calcite-type MgCO$_3$
functional: MS2
computed smallest direct gap: 6.128 eV

tetragonal Hf1 Si1 W1 (I4mm)
functional: PBEsol
lowest optical phonon at the zone centre (negative if imaginary): 135.3 cm⁻¹

hexagonal Ag2 In1 Sb1 (P$\bar{6}$m2)
functional: PBE
volume: 23.8 Å³/atom

half-Heusler LiAlSi
functional: PBEsol
energy of formation: -0.21 eV/atom

tetragonal Mg1 O2 Zn1 (P4/mmm), +2.4% biaxial strain in the (001) plane
functional: AM05
mean electron mass: 0.22 m_e

B1 KI, at 3 GPa
functional: GW (G0W0@PBE)
computed smallest direct gap: 6.389 eV
measured: KI (B1 (NaCl-type), Fm-3m) at ambient pressure: band gap = 6.2 eV

cubic SrF2 (Fm-3m)
functional: PET-OMAD-S (machine-learned potential)
mean lattice thermal conductivity at 300 K: 7.599 W/(m K)
mean lattice thermal conductivity at 300 K with a single isotope of each element: 7.609 W/(m K)
measured: thermal conductivity = 10.5 W/(m K) (260 K)

tetragonal O3 Pb1 Ti1 (P4mm), +2.25% biaxial strain in the (001) plane
functional: PBE
remark: doubtful: it relaxed to a cell whose proportions differ from the given one's by over 8%
volume: 13.9 Å³/atom
measured: unstrained O3 Pb1 Ti1 (P4mm): volume = 12.68 Å³/atom (298 K, diffraction)

O1 Zn1, +1.2% biaxial strain in the (0001) plane
functional: GW (G0W0@PBE)
computed smallest direct gap: 1.958 eV
measured: unstrained O1 Zn1 (wurtzite, P63mc): band gap = 3.2 eV

rhombohedral Al1 As2 B1 (R3m), at 5 GPa
functional: PBEsol
lowest optical phonon at the zone centre (negative if imaginary): 77.17 cm⁻¹
mean lattice thermal conductivity at 300 K: 56.62 W/(m K)
lattice thermal conductivity across the c axis at 300 K: 62.77 W/(m K)
mean lattice thermal conductivity at 300 K with a single isotope of each element: 57.04 W/(m K)

Pt
functional: r2SCAN
volume: 15.3 Å³/atom
measured: volume = 15.08 Å³/atom (diffraction)

B1 SrS, +4.5% shear strain between [001] and [110]
functional: PBEsol
mean distance to the nearest neighbour: 2.985 Å
shortest distance from Sr to its first shell of neighbours: 2.985 Å
longest distance from Sr to its first shell of neighbours: 2.985 Å

F1 Li1
functional: PBEsol
remark: doubtful
hole mass (harmonic mean over directions): 2.300 m_e

tetragonal Cd2 S1 Te1 (P$\bar{4}$m2)
functional: HSE06
computed smallest direct gap: 1.388 eV

zinc-blende AlAs (F-43m), -0.75% biaxial strain in the (110) plane
functional: r2SCAN+D3(BJ)
computed band gap: 1.69 eV
measured: unstrained AlAs (F-43m): band gap = 2.16 eV (298 K)

hexagonal diamond Sn (P63/mmc)
functional: r2SCAN+rVV10
remark: doubtful
density of states within about 0.2 eV of the Fermi level: 0.025 states/eV per atom

InBNP (R3m)
functional: PET-OMAD-S (machine-learned potential)
energy of formation: -0.22 eV/atom

trigonal Al1 N2 Y1 (P3m1)
functional: r2SCAN
mean electron mass: 0.27 m_e

trigonal Al3 Cu1 Ir1 (P3m1)
functional: PBEsol
phonon-limited resistivity at 300 K: 7.6 μΩ cm

ScGaN2 (P3m1), -3% biaxial strain in the (0001) plane
functional: PBEsol
volume: 12.4 Å³/atom

trigonal Al2 As1 P1 (P3m1)
functional: PBEsol
volume: 21.7 Å³/atom

cubic As4 Cd1 Li4 Zn3 (P$\bar{4}$3m)
functional: PBEsol
bulk modulus: 58 GPa

tetragonal Al1 Ga1 P2 (P$\bar{4}$m2)
functional: PBE+D3
static permittivity: 11.5

hexagonal N3 Ta1 W2 (P$\bar{6}$2m)
functional: r2SCAN
volume: 10.4 Å³/atom